Q: What does r²SCAN give for La1 O6 Ti1 Y2 (space group P3m1, #156)?
A: The density of states within about 0.2 eV of the Fermi energy is 0.226 states/eV per atom, the spin polarization ratio near the Fermi energy is 100 % and the largest local magnetic moment (spin contribution) is 0.709 μ_B.

Q: What does vdW-DF give for Cu3 Ni3 Sn2 (space group Pmm2, #25) ((100) in-plane biaxial strain of +1%)?
A: The density of states within about 0.2 eV of the Fermi energy is 0.528 states/eV per atom.

Task: estimate the LDA (VWN) result for tungsten mononitride (space group P6_3/mmc, #194).
Answer: density of states within about 0.2 eV of the Fermi energy 0.403 states/eV per atom and mean Fermi speed 8.007 10⁵ m/s

Q: What does PW91 give for ordered W0.5Mo0.5 (space group Pmmm, #47) ((100) in-plane biaxial strain of -4.5%)?
A: The density of states within about 0.2 eV of the Fermi energy is 0.596 states/eV per atom.

Task: estimate the GGA-PBE result for iron platinum (space group R-3m, #166).
Answer: density of states within about 0.2 eV of the Fermi energy 0.755 states/eV per atom, mean Fermi speed 4.455 10⁵ m/s, spin polarization ratio near the Fermi energy -51.23 % and largest local magnetic moment (spin contribution) 2.913 μ_B
As measured, FePt (P4/mmm) has an ordered moment of 2.8 μB (for Fe).

Q: What does DFT-LDA give for a two-dimensional structure of Se4 Sn1 Ti1 (under an in-plane biaxial strain of +1.5%)?
A: The density of states within about 0.2 eV of the Fermi energy is 0.223 states/eV per atom, the strain-induced change in total energy is 4.388 meV/atom and the mean normal membrane stress (tension positive) is 1.162 N/m.

Task: estimate the rev-vdW-DF2 result for IrPt3 (space group P4/mmm) (+1.2% shear strain between [100] and [001]).
Answer: density of states within about 0.2 eV of the Fermi energy 1.652 states/eV per atom, strain-induced change in total energy 0.812 meV/atom and σ_shear 1.448 GPa

Q: What does GGA-PBEsol give for copper iron diselenide (space group R-3m, #166) (initial structure: R-3m)?
A: The density of states within about 0.2 eV of the Fermi energy is 0.699 states/eV per atom, the mean Fermi speed is 3.774 10⁵ m/s, the spin polarization ratio near the Fermi energy is -23.07 % and the largest local magnetic moment (spin contribution) is 2.561 μ_B.